Task: estimate the PET-OMAD-S (machine-learned potential) result for orthorhombic SnSi2Ge3 in Pmn21, #31.
Answer: formation energy 0.05 eV/atom

Q: What does MACE-MPA-0 (machine-learned potential) give for the β-ThNi2P2 (1 0 0) surface (t_film = 8.1 Å)?
A: The surface energy σ is 1.16 J/m2.

Q: What does PBEsol give for SrCo2As2 in I4/mmm?
A: The atomic volume is 17.6 A^3/atom.

In the lab, unstrained InSe (beta polytype, hexagonal, P63/mmc) shows a = 4.005, c = 16.66 Å (single crystal, X-ray diffraction).
Task: estimate the PBE+D3(BJ) result for β-InSe (at a (0001) biaxial strain of +1.5%).
Answer: lattice parameter a 4.088 Å and lattice parameter c 16.56 Å

Q: What does PBEsol give for Ge2NbTiO8 in C222?
A: The net magnetization is 0.06 Bohr magnetons per atom.

Q: What does PBE give for hexagonal CuO in P63mc, #186?
A: The lattice parameter a is 3.182 Å and the lattice parameter c is 15.84 Å.

Q: What does PBEsol give for Hg_Al (next to 3 As and 1 P) in trigonal GaAl2P2As in P3m1, #156 (sublattice concentration 1/8)?
A: The ΔE_sub is 1.92 eV.

Q: What does SevenNet-l3i5 (machine-learned potential) give for trigonal AlB2P2As in P3m1, #156 (remark: doubtful: it relaxed to a cell whose proportions differ from the given one's by over 8%)?
A: The atomic volume is 14.3 A^3/atom.

Q: What does PBE give for monoclinic Ga4AlP4N in Cm, #8?
A: The reciprocal of the direction-averaged inverse hole effective mass is 0.384 mₑ and the energy of mixing ΔE_mix (reference states: Ga4AlP5 and Ga4AlN5, both in space group Imm2) is 126.4 meV per atom.

Task: estimate the PBEsol result for the MnP-type CrP (1 0 0) surface (t_film = 8.0 Å) (remark: doubtful: it includes the strain energy of another functional's geometry).
Answer: surface energy σ 2.90 J/m2

Task: estimate the LDA result for the rhombohedral InAlAsSb (11-20) surface in R3m, #160 (t_film = 8.8 Å).
Answer: ionisation energy 5.13 eV

Task: estimate the PBEsol result for the monoclinic HfTi2N3 (0 1 0) surface in C2/c, #15 (t_film = 4.6 Å).
Answer: DOS near E_F (about ±0.2 eV) 0.610 states/eV per atom

Task: estimate the PBEsol result for a neutral Cu interstitial in Si4C3Ge in Pmm2 (32-atom cell, from the pure elements).
Answer: defect formation energy 2.59 eV

Q: What does r2SCAN give for C14 Laves phase TaFe2?
A: The DOS near E_F (about ±0.4 eV) is 0.856 states/eV per atom, the near-E_F spin polarization is 24.71 % and the maximum atom-resolved spin moment is 2.489 μB.

Q: What does PBE give for rhombohedral Na5Li3HfO6 in R3, #146 (remark: doubtful: the cell and its end members may not have kept one structure)?
A: The energy of mixing ΔE_mix (reference states: Li8HfO6 and Na8HfO6, both in space group R-3) is 3.049 meV per atom.

Q: What does PBEsol give for As_Si in epsilon-FeSi (sublattice concentration 1/16) (remark: doubtful)?
A: The ΔE_sub is 1.22 eV.

As measured, ZrCuSn2 (P4/nmm) has a = 4.135 Å.
Q: What does PBEsol give for tetragonal ZrCuSn2 in P4/nmm, #129?
A: The lattice parameter a is 4.134 Å, the lattice parameter c is 9.148 Å, the mass per unit volume is 8.332 g/cm^3, the average nearest-neighbour interatomic distance is 2.786 Å and the smallest interatomic separation is 2.611 Å.

Task: estimate the LDA result for a (110)-cut slab of BaTe (thickness ≈ 10 Å, Pb substituted for the outermost Ba).
Answer: computed min. direct gap 0.810 eV

Task: estimate the PBE result for neutral V_N (next to 2 La and 4 Sc) in orthorhombic LaSc3N4 in Cmmm, #65 (supercell size: 32 atoms, reference: pure elements).
Answer: defect formation energy 2.05 eV

Task: estimate the PBE result for the trigonal Ge3Si (11-20) surface in P3m1, #156 (d_slab = 5.9 Å, hydrogen termination).
Answer: ionisation energy 5.01 eV

Task: estimate the PBE result for the beta1-NiZn (1 1 0) surface (t_film = 11.3 Å).
Answer: DOS near E_F (about ±0.2 eV) 0.390 states/eV per atom

Q: What does PBE give for the orthorhombic Ti2GaAl (1 1 0) surface in Pmmm, #47 (t_film = 6.9 Å)?
A: The average nearest-neighbour interatomic distance is 2.768 Å, the slab thickness between the outermost nuclei is 4.853 Å and the smallest interatomic separation is 2.736 Å.

In the lab, NaCl (rocksalt, Fm-3m) shows a density of 2.163 g/cm³ (single crystal).
Task: estimate the PBE result for tetragonal NaCl in I4/mmm, #139.
Answer: lattice parameter a 4.026 Å, lattice parameter c 5.693 Å, mass per unit volume 2.103 g/cm^3, average nearest-neighbour interatomic distance 2.846 Å and average distance d_avg from Na to the 6 nearest atoms 2.847 Å

Task: estimate the r2SCAN result for Hg substituting for Ga in CuPt-ordered GaAlAs2 in R3m (1 in 7).
Answer: lattice parameter a 4.027 Å, lattice parameter c 19.76 Å, mean dopant-site bond length (CN = 4) 2.606 Å and relative change in volume per atom 1.396 %